* C$_{14}$H$_{14}$Cl$_2$N$_2$OZn (P$\bar{1}$): HSE06+D3 cell parameter a 7.832 angstrom, lattice parameter b 9.095 angstrom, unit cell dimension c 10.43 angstrom, calculated density 1.633 g cm⁻³, nearest-neighbor distance averaged over all atoms 1.233 angstrom [observed: a = 7.981, b = 16.462, c = 19.508 Å (single crystal, 293 K, single-crystal X-ray diffraction, on the paper's own axes)]
* W4Mo3 (R-3m), +2.4% biaxial strain in the (0001) plane, other dimensions held: EAM (force field) strain energy 36.73 meV/atom, direction-averaged in-plane stress σ$_{ip}$ (positive for tension) 14.79 GPa
* La2ScGaO6 (C2/m): r2SCAN+rVV10 calculated electronic band gap 4.51 eV
* Cd1 Co1 F5 (Immm), no spin: N12 density of electronic states g(E) within roughly 0.4 eV on either side of the Fermi level 0.675 states/eV per atom, E − E(FM start) -350.2 meV per Co atom
* Ca1 In1 Rh1 Sn1 (Cmc2$_1$), at 2 GPa: DFT-r2SCAN volume 21.6 Å³ per atom
* Ag2 In1 Sb1 Te4 (C2): r2SCAN0 calculated direct gap E$_g$,dir 2.147 eV
* Co2 Fe4 Ni1 Pd1 (P4mm), +2% uniaxial strain along [110]: DFT-PBEsol volume 11.6 Å³ per atom
* Nb8 Si1 (I4/mmm): MACE-MPA-0 (machine-learned potential) volume 17.5 Å³ per atom